First-principles data

## Mg4MnS5 in I-4
HSE06 results
calculated band gap: 4.05 eV

## Na3BiO4 in P2/c
HSE06 results
calculated band gap: 2.59 eV
observed: band gap 2.61 eV (monoclinic, powder)

## zircon-type NbBO4
HSE06 results
calculated band gap: 4.30 eV

## potassium dititanate in C2/m
DD-RSH-CAM results
calculated band gap: 7.22 eV

## SrGdBi in P4/nmm
r2SCAN+rVV10 results
calculated band gap: 0.00 eV

## Mg4Se3S in R3m
DD-RSH-CAM with spin-orbit coupling results
calculated band gap: 4.46 eV

## Li2CdTiO4 in I-42m
r2SCANh results
calculated band gap: 4.37 eV

## Cd4ZnO5 in I-4
r²SCAN results
calculated band gap: 0.15 eV
observed: Cd0.8Zn0.2O (alloy, Fm-3m): optical gap 2.52 eV (film, Optical gap)

## Sb4S5 in P21
HSE06 results
calculated band gap: 2.01 eV

## ErBe13 in Fm-3c
r²SCAN results
remark: 4f levels left out
calculated band gap: 0.00 eV

## NaCaSiO3(OH) in P21
HSE06 results
calculated band gap: 6.29 eV

## Ca3Mg4Sn4 in Immm
r²SCAN results
calculated band gap: 0.00 eV

## Th3In2C in Cmmm
r²SCAN results
calculated band gap: 0.00 eV

## Ti5In2Sb in I4/mmm
r²SCAN results
calculated band gap: 0.00 eV

## In2SbP in I-42d
HSE06 results
calculated band gap: 0.68 eV

## Cs4Ti3S14 in C2/c
r2SCAN+rVV10 results
calculated band gap: 1.48 eV